When rock-salt cesium fluoride [Fm-3m, cubic] (on the r2SCAN structure) is calculated with G0W0 from PBE, the calculated band gap is 8.8 eV. Experiment gives CsF (Fm-3m) a band gap of 10.0 eV. We ran GGA-PBEsol on A15 Mo3Ga [Pm-3n] and found that its a-axis lattice constant is 4.914 Å. In experiments on Mo3Ga (Pm-3n), a = 4.943 Å (β-W type). When KOs2O6 [Fd-3m] is calculated with AM05, the magnetic moment is 0.0 μ_B/atom. When orthorhombic PbVO3Cl [Pnma, orthorhombic] is calculated with revTPSS, the a-axis lattice constant is 10.138 Å, the lattice constant b is 5.279 Å and the c is 7.137 Å. When it is measured, a = 10.03, b = 5.273, c = 7.173 Å (295 K, powder X-ray diffraction, on the paper's own axes). We ran r²SCAN with independent particles and G0W0's gap, at 589 nm on YAG (YAG) [Ia-3d, cubic] (on the r2SCAN structure) and found that its index of refraction is 1.75 and its optical anisotropy Δn is 0.000. Experiment gives it a refractive index of 1.82 (garnet, at 800 nm, 300 K). We ran SCAN on orthorhombic YCu2 [Imma, orthorhombic] and found that its elastic modulus C33 is 126 GPa, its elastic modulus C44 is 15.1 GPa and its elastic modulus C66 is 11.9 GPa. We ran HSE06 on rock-salt strontium selenide [Fm-3m, cubic] and found that its ε(0) is 11. In experiments on it, the static permittivity is 8.5. When aragonite calcium carbonate [Pnma, orthorhombic] is calculated with PBE+D3 (remark: of the electrons alone, at long wavelengths), the index of refraction is 1.70 and the optical anisotropy Δn is 0.176. Experiment gives it a refractive index of 1.632 (aragonite, at 589 nm, mean of principal indices) and a size of the birefringence of 0.15 (aragonite, single crystal, at 589 nm). When hexagonal Nb4AlC3 [P63/mmc, hexagonal] is calculated with B3LYP, the elastic modulus C33 is 339 GPa, the elastic modulus C44 is 160 GPa and the elastic modulus C66 is 159 GPa. When tetragonal erbium phosphate [I41/amd, tetragonal] is calculated with vdW-DF-cx, the formation enthalpy is -3.2 eV atom⁻¹. When it is measured, the formation enthalpy is -1985 kJ/mol (powder, 298 K, oxide-melt drop solution calorimetry). We ran HSE06 on Mn3O4 [I41/amd] (remark: in its own antiferromagnetic order) and found that its magnetic moment is 0.0 μ_B/atom. Experimentally, it has a saturation moment per atom of 0.264 μB (body-centred tetragonal, 0 K). When hcp gadolinium is calculated with BLYP, the volume per atom is 34 Å³/atom. Experimentally, Gd (P63/mmc) has a volume of 33.05 Å³/atom (106 K, diffraction).